DFT results

According to hybrid DFT (HSE06), CaGeTe2 (#166) has a computed band-gap energy of 2.1 eV.
According to DFT (r2SCAN), InLa4 (121) (#87) has a surface formation energy of 0.8 J m-2.
At the DFT (r2SCAN) level, magnesium manganite (MgMn2O4) (#141) shows a computed band-gap energy of 1.4 eV.
At the hybrid DFT (HSE06) level, Ag2GeHgSSe3 (#1) shows a computed min. direct gap of 1.34 eV and a bandgap calculated with spin–orbit coupling (SOC) of 1.29 eV.
At the hybrid DFT (HSE06) level, CdHg3S4 (#121) shows a computed min. direct gap of 0.82 eV.
At the r2SCAN, from the elastic constants level, Al2GeTe (#122) shows a longitudinal sound velocity vl (polycrystalline average) of 5.02 km s⁻¹, a transverse elastic wave velocity vt of the polycrystalline material of 2.88 km s⁻¹ and a Debye temperature (TD) derived from the elastic tensor of 316 K.
At the DFT (r2SCAN) level, CdCr2Se3S (Imm2) shows an average volume per atom of 22 Å³/atom.
At the PBEsol+DMFT at 600 K with a fixed double counting, paramagnetic level, Mn2Se3 (C2/m) shows a PM-state E_gap (DMFT) of 0.0 eV, a largest instantaneous local magnetic moment along one axis from DMFT of 4.10 μB and a maximum persistent local moment μ_loc (one Cartesian component, paramagnetic DMFT) of 3.99 μB.
At the r2SCAN+rVV10 level, MnO (I-4m2) shows a net spin moment of 0.0 μ_B/atom.
At the AFQMC on cohesion (with the RPA's size correction) level, hexagonal yttrium oxysulfide (#164) shows an auxiliary-field QMC cohesive energy E_coh of 6.998 eV atom⁻¹ and a proportion of the cohesion energy arising from correlation effects of 28 %.
According to r2SCAN+DMFT at 600 K, Mg2O4Ru (#91) has a minimum of the magnetic-ion character at the VBM and at the CBM (DMFT, 0 if gapless or if the gap is set by a wide band) of 0.00 %.
At the DFT (r2SCAN) level, AlCMn2 (#194) shows a modulus of rigidity of 111 GPa and a modulus of elasticity of 272 GPa.
According to DFT (r2SCAN), calcium gallate (CaGa2O4) (#5) has an E_form of -2.4 eV atom⁻¹.
When YCl3 (C2/m) is measured, the formation enthalpy is -1000 kJ/mol (298 K, thermochemical tables). At the r2SCAN+rVV10 level, yttrium chloride (YCl3) (#12) shows an E_form of -2.7 eV atom⁻¹.
According to DFT (r2SCAN), Ba2O5S (#12) has a modulus of rigidity of 14 GPa and a modulus of elasticity of 37 GPa.
At the DFT (r2SCAN) level, the (110) surface of LiIO3 (Pna21) shows a surface formation energy of 0.4 J m-2.
According to DFT (r2SCAN), Ag2Ge2Sr (#139) has a net spin moment of 0.0 μ_B/atom.
When AlAs (F-43m) is measured, the smallest direct gap is 3.03 eV (zinc blende, 300 K). At the hybrid DFT (HSE06) level, zinc blende aluminum arsenide shows a computed min. direct gap of 2.93 eV.
According to DFT (r2SCAN), CaGa3Ru2 (100) (#63) has an electron work function of 3.1 eV.
According to hybrid DFT (HSE06), Gd3O6Y (#148) has a computed min. direct gap of 5.52 eV and a bandgap calculated with spin–orbit coupling (SOC) of 5.51 eV.
At the DFT (r2SCAN) level, BaCoSi2 (#59) shows a compression modulus of 77 GPa.
According to r2SCAN+U, Li4Ni3Ti3Sb2O16 (Cm) has an E_form of -2.3 eV atom⁻¹.
According to DFT (r2SCAN), La3Se4 (I-43d) has a density of 6.45 g cm⁻³, an energy relative to competing phases of 18 meV per atom, an atomisation energy per atom of 5.44 eV atom⁻¹ and a Fermi-level density of states of 0.97 per eV per atom.
According to DFT (r2SCAN), hexagonal Mg2Ni (10-11) (no spin) has a surface formation energy of 1.2 J m-2.
According to hybrid DFT (HSE06), Hg3In2S6 (#146) has a computed min. direct gap of 1.51 eV.
At the hybrid DFT (HSE06) level, AlAsGa2S3 (#8) shows a computed min. direct gap of 1.91 eV and a bandgap calculated with spin–orbit coupling (SOC) of 1.88 eV.
According to DFT (r2SCAN), B2FeRh5Sc2 (#127) has a density of 8.65 g cm⁻³, an energy relative to competing phases of -52 meV per atom, an atomisation energy per atom of 6.04 eV atom⁻¹ and a Fermi-level density of states of 0.27 per eV per atom.
According to DFT (r2SCAN), the (10-13) surface of LiSiB (P63mc) (remark: may be polar) has a surface formation energy of 1.6 J m-2.
At the DFT (r2SCAN) level, Ga2SnTe (#122) shows an E_form of -0.2 eV atom⁻¹.
According to diffusion Monte Carlo on cohesion (with LDA's fixed nodes, against r2SCAN), δ′-strontium metasilicate (#14) has a diffusion Monte Carlo correction to the cohesive energy of -0.03 eV atom⁻¹.
According to hybrid DFT (HSE06), thortveitite-type cadmium pyroarsenate has a computed min. direct gap of 4.18 eV.
At the OFR2 level, Rh5V3 (#38) shows a highest magnetic moment on any atom of 1.02 μB, a saturation magnetization of 0.00 T, an absolute DOS spin polarization at EF of 0.00 % and an energy of the lowest non-ferromagnetic order relative to the ferromagnetic state of -30 meV per magnetic atom.